Simulation summary

HSE06@PBE gives a two-dimensional (2D) nanosheet of InTe (indium telluride) (P63/mmc, No. 194) (1 layer) a calculated Eg^dir of 2.226 eV. When InTe (P63/mmc) is measured, the band gap is 1.8 eV (film, 2 layers, scanning tunnelling spectroscopy). r2SCAN+D3(BJ) predicts that a two-dimensional (2D) nanosheet of As2O3 (Fdd2, No. 43) (1 layer) has a calculated Eg^dir of 4.846 eV. In experiments on bulk As2O3 (monoclinic, P21/c), the band gap is 4.0 eV. HSE06@PBE predicts that the (010) surface of HfZrO4 (hafnium zirconium oxide) (Pc, No. 7) (5.0 Å film) has a calculated Eg^dir of 5.298 eV. DFT-PBEsol predicts that the (0001) surface of corundum-type In2O3 (R-3c) (4.8 Å film) has a calculated Eg^dir of 1.240 eV. In the lab, In2O3 (Ia-3) shows an optical gap of 3.75 eV (undoped). DFT-HSE06 gives the (0001) surface of α-quartz SiO2 (P3221) (9.1 Å film) a calculated Eg^dir of 5.431 eV. Measurements on bulk SiO2 (P42/mnm) find an optical gap of 8.75 eV (single crystal, 290 K, optical absorption threshold). PBE+D3(BJ) gives a sheet of GeP (C2/m) (1 layer) a calculated Eg^dir of 1.762 eV. In the lab, bulk GeP (C2/m) shows a band gap of 0.9 eV. HSE06@PBE gives SnGeSi4 (010) (Imm2, No. 44) (6.0 Å film, hydrogen-capped) a calculated Eg^dir of 1.758 eV. DFT-r2SCAN predicts that the (100) surface of Ga4AlP5 (gallium aluminum phosphide) (Imm2, No. 44) (5.8 Å film) has a calculated Eg^dir of 1.000 eV. DFT-r2SCAN predicts that the (001) surface of InTaS2Se2 (P21/c) (6.3 Å film) has a calculated Eg^dir of 1.199 eV. HSE06@PBE predicts that a two-dimensional (2D) nanosheet of Sb4Se3Te3 (Pm, No. 6) (2 layers) has a calculated Eg^dir of 0.669 eV. PBE0@PBE gives Zn2SSe (11-20) (R3m, No. 160) (5.8 Å film) a calculated Eg^dir of 3.983 eV. DFT-HSE06 gives a sheet of Sb2STe2 (R3m) (2 layers) a calculated Eg^dir of 0.578 eV. DFT (LDA) predicts that a two-dimensional (2D) nanosheet of Al2SeS (R3m, No. 160) (1 layer) has a calculated Eg^dir of 2.618 eV. DFT-HSE06 gives Ga3P3H2 (R3m, No. 160) a calculated Eg^dir of 2.287 eV. revPBE+D3(BJ) gives Li2HCl (R-3m) a calculated Eg^dir of 4.196 eV. PBE0@PBE gives the (010) surface of GeSe2 (Fdd2) (9.7 Å film) a calculated Eg^dir of 3.119 eV. Measurements on bulk GeSe2 (P21/c) find a band gap of 2.74 eV (at an unstated temperature). DFT-HSE06 gives NaAgClBr (11-20) (R3m, No. 160) (8.3 Å film) a calculated Eg^dir of 3.786 eV. SCAN gives Cs6O2ICl (11-20) (P-6m2, No. 187) (12.2 Å film) a calculated Eg^dir of 1.424 eV. HSE06@PBE gives a thin film exposing the (11-20) face of CaPbTe2 (calcium lead telluride) (about 9 Å thick ({110} on the underlying cubic axes), with Se for the outermost Te) a calculated Eg^dir of 2.201 eV. DFT-HSE06 gives a (110) film of SnPtTe4 (about 11 Å thick ({100} on the underlying cubic axes), with Zr for the outermost Pt) a calculated Eg^dir of 0.466 eV. DFT-PBEsol gives the (0001) surface of ilmenite CdSnO3 (R-3) (15.0 Å film) a calculated Eg^dir of 1.487 eV. In the lab, bulk CdSnO3 (ilmenite, R-3) shows a band gap of 3.07 eV. HSE06@PBE gives ZnP2O6 (C2/c, No. 15) a calculated Eg^dir of 6.570 eV. PBE0@PBE predicts that a sheet of BiSbTe3 (R3m) (2 layers) has a calculated Eg^dir of 1.176 eV. HSEsol gives β-TaNO (001) (P21/c, No. 14) (5.1 Å film) a calculated Eg^dir of 2.980 eV. When bulk TaNO (P21/c) is measured, the smallest direct gap is 2.67 eV (powder, optical).